Simulation summary

Within DFT (r2SCAN), HfTiN [C2/m] is found to have an average volume per atom of 13.9 Å³ per atom. Within r2SCAN+D3(BJ), PtSn2S6 [C2/m, No. 12] is found to have an average volume per atom of 21.6 Å³ per atom. Co4WTi5 [P4/mmm, No. 123] was studied in SevenNet-l3i5 (machine-learned potential), where its average volume per atom equals 13.8 Å³ per atom. Within DFT (r2SCAN), KAuS2 [P4/mbm] is found to have an average volume per atom of 24.8 Å³ per atom. Hg3CdSe2Te2 [Cm] was studied in PET-OMat-S (machine-learned potential), where its average volume per atom equals 33.6 Å³ per atom. Bi5NbLa3 [P63/mcm, No. 193] was studied in DFT-PBEsol, where its average volume per atom equals 28.6 Å³ per atom. Within DFT-PBEsol, GaInAsSb [P3m1, No. 156] is found to have an average volume per atom of 28.4 Å³ per atom. Pb2CoLaSi [Fmm2, No. 42] was studied in DFT (r2SCAN), where its average volume per atom equals 23.0 Å³ per atom. Within rVV10, Sn2VTaSe8 [P-1, No. 2] is found to have an average volume per atom of 25.0 Å³ per atom. Within DFT (r2SCAN), NiCo3V2 [C2, No. 5] (remark: doubtful) is found to have an average volume per atom of 11.4 Å³ per atom. cubic barium tin oxide was studied in SevenNet-l3i5 (machine-learned potential), where its average volume per atom equals 14.7 Å³ per atom. In the lab, it shows a volume of 13.87 Å³/atom (diffraction). Within DFT-PBEsol, dizirconium carbide (Zr2C) [P-3m1, No. 164] is found to have an average volume per atom of 16.9 Å³ per atom. Within PET-MAD-S 1.6 (machine-learned potential), W3CrAg2Sc2O16 [P-4m2, No. 115] is found to have an average volume per atom of 13.4 Å³ per atom. AlCo2W [P4/mmm, No. 123] was studied in DFT-PBEsol, where its average volume per atom equals 11.9 Å³ per atom. Within DFT-PBEsol, Ga5AlIrCa [P4mm, No. 99] is found to have an average volume per atom of 18.9 Å³ per atom. Within DFT (LDA), AgRhCa2N [P4/mmm, No. 123] is found to have an average volume per atom of 17.9 Å³ per atom. Within DFT (r2SCAN), MgY2Au [P4/mmm] is found to have an average volume per atom of 25.1 Å³ per atom. AgSrSbSe3 [P21/m, No. 11] was studied in PET-OMat-S+D3(BJ) (machine-learned potential), where its average volume per atom equals 25.5 Å³ per atom. Within r2SCAN+SOC, NbCuAl [I4mm] is found to have an average volume per atom of 14.7 Å³ per atom. W2Nb4Si3Ge [Amm2, No. 38] was studied in vdW-DF3-opt1, where its average volume per atom equals 15.4 Å³ per atom. Rh2NbCa [P4/mmm, No. 123] was studied in r2SCAN+D3(BJ), where its average volume per atom equals 18.0 Å³ per atom. Within DFT-PBEsol, In5Au3Sb [Imm2, No. 44] is found to have an average volume per atom of 23.7 Å³ per atom. Within hybrid DFT (HSE06), Cd2Cu4Ge2SeSTe6 [Cm, No. 8] is found to have an average volume per atom of 26.9 Å³ per atom. Within DFT-PBEsol, Ir2SrAs2 [I4/mmm, No. 139] is found to have an average volume per atom of 19.6 Å³ per atom. AgY3Mg2 [P4/mmm, No. 123] was studied in DFT (r2SCAN), where its average volume per atom equals 26.3 Å³ per atom. Within DFT-PBEsol, Cd4SeSPo2 [I-4, No. 82] is found to have an average volume per atom of 31.4 Å³ per atom. Al5Cu4Co [C2/m, No. 12] was studied in DFT-PBEsol, where its average volume per atom equals 13.3 Å³ per atom. Within WC, CsTl2H3F6 [C2/m] is found to have an average volume per atom of 20.2 Å³ per atom. Ga2CdMg5 [Amm2, No. 38] was studied in PET-OMat-S (machine-learned potential), where its average volume per atom equals 20.9 Å³ per atom. Within r2SCAN+SOC, ZrNb2N [P4/nmm] is found to have an average volume per atom of 15.4 Å³ per atom. Within MACE-MPA-0 (machine-learned potential), Al4Ga2PtY [P4/mmm, No. 123] is found to have an average volume per atom of 18.5 Å³ per atom. Within DFT (r2SCAN), Zn3BeSe4 [P-43m, No. 215] is found to have an average volume per atom of 21.3 Å³ per atom.